[G0W0 with the Wannier-Mott model (from r2SCAN)] β-FeSi2 (remark: with the binding by the Wannier-Mott model): computed Eg^opt (G0W0+BSE) = 1.17 eV, lowest direct excitonic transition energy from G₀W₀ and the Bethe–Salpeter equation = 1.19 eV [lab value: band gap 0.85 eV (β, direct, approximate)]
[G0W0 with the Bethe-Salpeter equation (from r2SCAN)] CdInAlO4 (cadmium indium aluminum oxide) in Cmcm, #63 (remark: estimated for the indirect exciton, with the direct one at 3.27 eV): computed Eg^opt (G0W0+BSE) = 3.09 eV
[G0W0 with the Wannier-Mott model (from r2SCAN)] MgGeAs2 in I-42d (remark: with the binding by the Wannier-Mott model): computed Eg^opt (G0W0+BSE) = 1.76 eV, lowest direct excitonic transition energy from G₀W₀ and the Bethe–Salpeter equation = 1.76 eV
[G0W0 with the Wannier-Mott model (from r2SCAN)] B4C in Cm, #8 (remark: estimated for the indirect exciton, with the direct one at 4.27 eV, and with the binding by the Wannier-Mott model): computed Eg^opt (G0W0+BSE) = 3.92 eV [lab value: B4C (icosahedral, R-3m): band gap 2.0 eV]
[G0W0 with the Wannier-Mott model (from r2SCAN)] ordered MgSn0.5Ge0.5P2 in I-4, #82 (remark: with the binding by the Wannier-Mott model): computed Eg^opt (G0W0+BSE) = 2.42 eV, lowest direct excitonic transition energy from G₀W₀ and the Bethe–Salpeter equation = 2.42 eV
[G0W0 with the Wannier-Mott model (from r2SCAN)] ordered Sn0.5Ge0.5O2 in Cmmm, #65 (remark: with the binding by the Wannier-Mott model): computed Eg^opt (G0W0+BSE) = 3.30 eV, lowest direct excitonic transition energy from G₀W₀ and the Bethe–Salpeter equation = 3.30 eV
[G0W0 with the Wannier-Mott model (from r2SCAN)] Cd2BeO3 (cadmium beryllium oxide) in Cmc21, #36 (remark: estimated for the indirect exciton, with the direct one at 2.56 eV, and with the binding by the Wannier-Mott model): computed Eg^opt (G0W0+BSE) = 2.27 eV
[G0W0 with the Bethe-Salpeter equation (from r2SCAN)] Ba2MgCl6 (barium magnesium chloride) in P21/c, #14: computed Eg^opt (G0W0+BSE) = 7.89 eV, lowest direct excitonic transition energy from G₀W₀ and the Bethe–Salpeter equation = 7.89 eV, computed exciton binding energy included in the optical gap = 0.65 eV
[G0W0 with the Bethe-Salpeter equation (from r2SCAN)] K3I2Br in P-3m1: computed Eg^opt (G0W0+BSE) = 5.86 eV, lowest direct excitonic transition energy from G₀W₀ and the Bethe–Salpeter equation = 5.86 eV, computed exciton binding energy included in the optical gap = 0.64 eV
[G0W0 with the Bethe-Salpeter equation (from r2SCAN)] spinel ZnGa2O4 (remark: estimated for the indirect exciton, with the direct one at 4.98 eV): computed Eg^opt (G0W0+BSE) = 4.73 eV
[G0W0 with the Bethe-Salpeter equation (from r2SCAN)] Na2Mo3Te3O16 in C2, #5 (remark: estimated for the indirect exciton, with the direct one at 3.46 eV): computed Eg^opt (G0W0+BSE) = 3.32 eV [lab value: band gap 2.95 eV]
[G0W0 with the Bethe-Salpeter equation (from r2SCAN)] Cs2GaF5 (cesium gallium fluoride) in P4/mmm, #123 (remark: estimated for the indirect exciton, with the direct one at 8.58 eV): computed Eg^opt (G0W0+BSE) = 8.38 eV
[G0W0 with the Bethe-Salpeter equation (from r2SCAN)] PbSb2O6-type SrSb2O6 in P-31m (remark: estimated for the indirect exciton, with the direct one at 5.32 eV): computed Eg^opt (G0W0+BSE) = 5.06 eV [lab value: band gap 5.0 eV (powder, optical)]
[G0W0 with the Bethe-Salpeter equation (from r2SCAN)] Y2Si3O3N4 in P-421m (remark: estimated for the indirect exciton, with the direct one at 4.95 eV): computed Eg^opt (G0W0+BSE) = 4.24 eV
[G0W0 with the Bethe-Salpeter equation (from r2SCAN)] ilmenite-type MgSnO3 in R-3 (remark: estimated for the indirect exciton, with the direct one at 5.20 eV): computed Eg^opt (G0W0+BSE) = 4.99 eV [lab value: MgSnO3 (phase not stated): optical gap 3.38 eV (film, direct allowed, spray-deposited from 1:1 Mg:Sn solution, annealed at 500 C, Tauc plot)]
[G0W0 with the Bethe-Salpeter equation (from r2SCAN)] Cs2HfO3 (cesium hafnium oxide) in Cmcm, #63: computed Eg^opt (G0W0+BSE) = 5.37 eV, lowest direct excitonic transition energy from G₀W₀ and the Bethe–Salpeter equation = 5.39 eV, computed exciton binding energy included in the optical gap = 0.84 eV